[WC] sinoite (Si2N2O), Cu atom occupying a Si lattice site, on 1 of 16 sublattice sites: total spin moment per cell = 3 μB, maximum spin magnetic moment on a single atom = 0.840 μB
[rVV10] ZnLi2Si (#194): cell volume per atom = 16 Å^3/atom; vs lab value: ZnLi2Si (P-3m1): volume = 16.06 Å³/atom (diffraction)
[DFT (r2SCAN)] Ir2LaMg4 (#136), (001)-oriented surface, 10.0 Å thick film: surface energy σ = 1.3 J/m²
[PET-OMat-S (machine-learned potential)] MgPb3S4 (C2/m), Ga substituting for Mg, 1 in 6: ΔE_sub = 2.2 eV
[MACE-MPA-0 (machine-learned potential)] TiTa3Mo4 (P4/mmm), neutral Ta vacancy (site 2 of 3), 32-atom cell, from the pure elements: ΔE_f = 4.4 eV
[rev-vdW-DF2] Ni3Hf4P8 (#115): DOS near E_F (about ±0.4 eV) = 0.412 states/eV per atom
[DFT (r2SCAN)] AlCoTi2 (#160), (11-20)-oriented surface, 8.5 Å thick film (remark: doubtful): net spin moment = 0.3 μB per atom
[DFT (r2SCAN)] ScInCrWO8 (P3m1) (remark: doubtful): CBM effective mass = 2.40 m₀
[AM05] Al4Co2TaTi (#99), neutral Ti-on-Ta antisite defect, 32-atom simulation cell, with respect to the elemental phases (remark: doubtful: it includes the strain energy of another functional's geometry): ΔE_f = -0.5 eV
[DFT (PBEsol)] GaPd5Y (#123): DOS near E_F (about ±0.4 eV) = 0.463 states/eV per atom
[MS0] RhZr3N, thin (110)-oriented layer, thickness t ≈ 9 Å (ordered-cell indices): calculated band gap E_g = 0.0 eV
[hybrid DFT (HSE06)] Sn6CuAu2Ni3 (#162), neutral Au self-interstitial, 36-atom supercell: DOS near E_F (about ±0.4 eV) = 0.321 states/eV per atom
[HSE06@PBE] BiSb3Se4Te2 (#8), free-standing 2D crystal, thickness of 3 layers (remark: doubtful): ionisation energy = 5.6 eV
[hybrid DFT (HSE06)] AgMg3Ba4 (#123), (110)-oriented surface, 8.9 Å thick film: calculated band gap E_g = 0.0 eV
[DFT (r2SCAN)] BiZn2ScO6 (#146), neutral Sc-on-Zn antisite defect (site 1 of 2), 40-atom supercell: mean outward relaxation of the nearest neighbours around the defect = -0.038 Å, largest displacement magnitude among host-lattice atoms = 0.200 Å
[r2SCAN+D4+SOC] Na2K2SeTe (#99), Ag atom occupying a Na lattice site, on 1 of 8 sublattice sites: ΔE_sub = 1.5 eV